Simulation summary

formula, space group, theory, result, observed
Sr₂Eu(AsO₄)₂, "R3̄m, #166", r2SCAN, states at the Fermi level per eV per atom of its element (Sr 4d) 0.00; states at the Fermi level per eV per atom of its element (Eu 5d) 0.00; states at the Fermi level per eV per atom of its element (Eu 4f) 0.68; states at the Fermi level per eV per atom of its element (As 4s) 0.00; states at the Fermi level per eV per atom of its element (As 4p) 0.00; states at the Fermi level per eV per atom of its element (O 2p) 0.001, -
monoclinic Pt₃Si, -, r2SCAN, states at the Fermi level 0.16 per eV per atom, -
TlY(SO₄)₂, "P3̄m1, #164", r2SCAN + spin-orbit coupling, valence spin splitting 0.00 meV; valence spin splitting coefficient α 0.00 eV Å; conduction spin splitting 0.00 meV; conduction spin splitting coefficient α 0.00 eV Å, -
plutonium iridium boride PuIr₄B₄, "P4₂/n, #86", r2SCAN, net moment 0.0 μB/atom, -
CaAg4P2, R-3m, r2SCAN, field gradient Vzz (Ca) -0.01 ×10²¹ V/m²; field gradient Vzz (P) 0.81 ×10²¹ V/m²; field gradient's asymmetry (P) 0.00, -
HfZrN₂I₂, "Pmm2, #25", r2SCAN+rVV10, electron mass (along b) 0.30 m_e; electron mass (along a) 0.32 m_e, -
La₄Ni₃Bi₈ intermetallic, "P4̄m2, #115", r2SCAN+rVV10, volume 27 Å³/atom, -
NiCr₃(SO₄)₆, "R3, #146", r2SCAN+U, mean Bader basin volume (Ni) 8.6 Å³; mean Bader basin volume (Cr) 7.4 Å³; mean Bader basin volume (S) 3.4 Å³; mean Bader basin volume (O) 14.8 Å³, -
κ-Ga2O3, Pna21, r2SCAN, bulk over shear modulus 2.62; longitudinal sound speed 7.04 km/s; transverse sound speed 3.54 km/s; mean sound speed 3.97 km/s; Debye temperature 546 K; minimum lattice thermal conductivity 1.7 W/(m K), Ga2O3 (C2/m): Debye temperature 738 K
LaPuO₂I₂, "P4mm, #99", r2SCAN+rVV10, "sizes of spin moments (with spin-orbit coupling, Pu) 4.18 μB", -
Hf4InC2S, P-6m2, r2SCAN, absorption of a small sphere in water (400 to 700 nm) 17 μm²/μm³; absorption of a small sphere in water (700 to 1350 nm) 5.4 μm²/μm³, -
TiPt intermetallic, "Pnma, #62", r2SCAN, volume 16 Å³/atom, TiPt (Pm-3m): volume 16.26 Å³/atom (diffraction)